C16H14N2O4 (P-1): calculated and measured properties

### Volume
| source | value | notes |
|---|---|---|
| r2SCAN+rVV10 | 9.09 Å³/atom | calculated |
| lab | 9.72 Å³/atom | 173 K, diffraction |